Simulation summary

Crystal	Space group	Functional	Average volume per atom [Å³/atom]	expt.
La$_{3}$InAl$_{8}$	R3m	DFT-r2SCAN	21.9	-
Y6PuO12	R-3	r2SCAN+U	14.0	-
Y$_{4}$Ru$_{2}$Pd	R$\bar{3}$m	DFT-r2SCAN	22.5	-
K$_{2}$TlGaI$_{4}$	P2/m	r2SCAN+rVV10	41.0	-
InVCl$_{4}$	C2/c	r2SCAN+U+rVV10	26.1	-
Fr$_{3}$Mn$_{2}$Cl$_{7}$	I4/mmm	r2SCAN+U+rVV10	30.1	-
Mo5B6	Cmmm	DFT-r2SCAN	9.8	-
AmOF	R$\bar{3}$m	DFT-r2SCAN	14.7	-
Cs3Rb4KCl8	R-3m	r2SCAN+rVV10	37.0	-
Mn$_{3}$Si	I4/mmm	DFT-r2SCAN	12.0	Mn3Si (Fm-3m): volume 11.71 Å³/atom (diffraction)
Cr$_{3}$Ni$_{5}$	Cmmm	DFT-r2SCAN	11.4	-
Ca3Au3Si	C2/m	DFT-r2SCAN	23.4	-